Computed values

formula, space group, system, method, remark, result, measured
NbCo₈, "I4/mmm, No. 139", -, BEEF-vdW, -, net magnetization 1.12 Bohr magnetons per atom, -
N, "C2/c, No. 15", under an applied pressure of 2 GPa, HSE06+D3, -, calculated minimum vertical band gap 9.458 eV; hole effective mass (harmonic mean over directions) 3.714 m_0, "N2 (Pa-3): optical gap = 8.5 eV (film, 6 K, VUV absorption)"
C16H24Br4CuN2, C2, -, rVV10, -, shear modulus (VRH average) 4.78 GPa; isotropic Young's modulus in the Voigt–Reuss–Hill (VRH) scheme 12.63 GPa; largest local magnetic moment (spin contribution) 0.428 μ_B; VRH Poisson's ratio 0.322, -
FeNiSe, "P-3m1, No. 164", same cell size and shape as FeNiTe, PBEsol+DMFT, -, long-time d-shell moment in the paramagnet (maximum over sites) 2.461 μ_B; largest instantaneous d-shell moment m_inst 2.696 μ_B, -
NbRuCo₄, "F-43m, No. 216", -, PBEsol, -, volume per atom 11.9 Å3/atom, -
InGeP, "Cm, No. 8", -, optB86b-vdW, doubtful: it includes the strain energy of another functional's geometry, formation energy 0.10 eV per atom, -
Fe₇Ni₃, "C2/m, No. 12", "+2% strain along [001], no Poisson relaxation", HSE06, -, density of states within about 0.2 eV of the Fermi energy 0.350 states/eV per atom; electron spin polarization in an energy window around EF -41.64 %; largest local magnetic moment (spin contribution) 3.214 μ_B, -
MnSi, "Pm-3m, No. 221", -, SCAN, -, volume per atom 10.5 Å3/atom, MnSi (P213): volume = 11.82 Å³/atom (diffraction)
Li₆PO₅I, "F-43m, No. 216", +2% equibiaxial strain in (001), HSE06, -, mass density 3.050 g/cm^3; avg. NN distance rNN 1.878 Å; shortest center-to-vertex distance in the I coordination polyhedron 2.986 Å; maximum first-shell bond length around iodine 3.032 Å; strain perpendicular to the (001) plane -1.273 %, -
Pd₈Ag, "I4/mmm, No. 139", "(001) in-plane biaxial strain of +3.6%, no out-of-plane cell relaxation", SevenNet-l3i5 (machine-learned potential), -, E(ε) − E(0) 36.75 meV per atom; average in-plane stress (tensile positive) 9.343 GPa, -
ScHfNO₂, "I2₁2₁2₁, No. 24", -, LDA, -, calculated band gap Eg 2.11 eV, -
InGaS₃, "Cmc2₁, No. 36", -, r2SCAN+D3(BJ), -, volume per atom 22.2 Å3/atom, -
bcc Sr, -, -1.5% equibiaxial strain in (111), PBEsol, -, density of states within about 0.2 eV of the Fermi energy 1.089 states/eV per atom; average Fermi velocity 2.941 10⁵ m/s; E(ε) − E(0) 3.729 meV per atom; average in-plane stress (tensile positive) -0.543 GPa, -
Al₂Ga₂BP₅, "R3m, No. 160", "R3m ordering, 0% unlike pairs", PBEsol, -, formation energy -0.31 eV per atom, -
Ti₄SnSiC₂, "P-6m2, No. 187", "+1% strain along [11-20], no Poisson relaxation", r²SCAN, -, density of states within about 0.2 eV of the Fermi energy 0.397 states/eV per atom; E(ε) − E(0) 1.232 meV per atom; axial stress under uniaxial loading (tensile positive) 2.875 GPa, -
wurtzite-derived Mg₂PN₃, -, -2.4% equibiaxial strain in (100), PBEsol, -, volume per atom 10.5 Å3/atom, unstrained Mg2PN3 (Cmc21): volume = 10.87 Å³/atom (diffraction)
LaV₂B₂, "I4/mmm, No. 139", -, PET-OMat-S (machine-learned potential), -, elastic stiffness c44 55.26 GPa; VRH Poisson's ratio 0.284; polycrystalline P-wave velocity 4.978 km s⁻¹; transverse acoustic velocity vT in polycrystalline form 2.733 km s⁻¹; Debye temperature derived from elastic moduli 365.4 K, -
VMoAlGe₃, "Cm, No. 8", -, r²SCAN, -, volume per atom 14.8 Å3/atom, -
Cu2AlBS4, C2, -, SevenNet-0 (machine-learned potential), -, volume per atom 16.4 Å3/atom, -
Ti6SnBi2, P-62m, -, HISS, "doubtful: the average over energy may be far from the value at the Fermi level itself, and can even change the other way", density of states within about 0.2 eV of the Fermi energy 0.362 states/eV per atom, -
NaLaNiCuAs₂, "P-6m2, No. 187", -0.8% equibiaxial strain in (0001), r²SCAN, -, volume per atom 20.1 Å3/atom, -
MnRh₂Cd₄, "P4/mmm, No. 123", -, HSE06, -, volume per atom 18.9 Å3/atom, -
CaAgTe2, P4/mmm, -, SevenNet-l3i5 (machine-learned potential), -, volume per atom 29.3 Å3/atom, -
CoPd₂, "Cmcm, No. 63", -, PBEsol, -, polycrystalline P-wave velocity 5.346 km s⁻¹; transverse acoustic velocity vT in polycrystalline form 2.749 km s⁻¹; Debye temperature derived from elastic moduli 386.0 K, -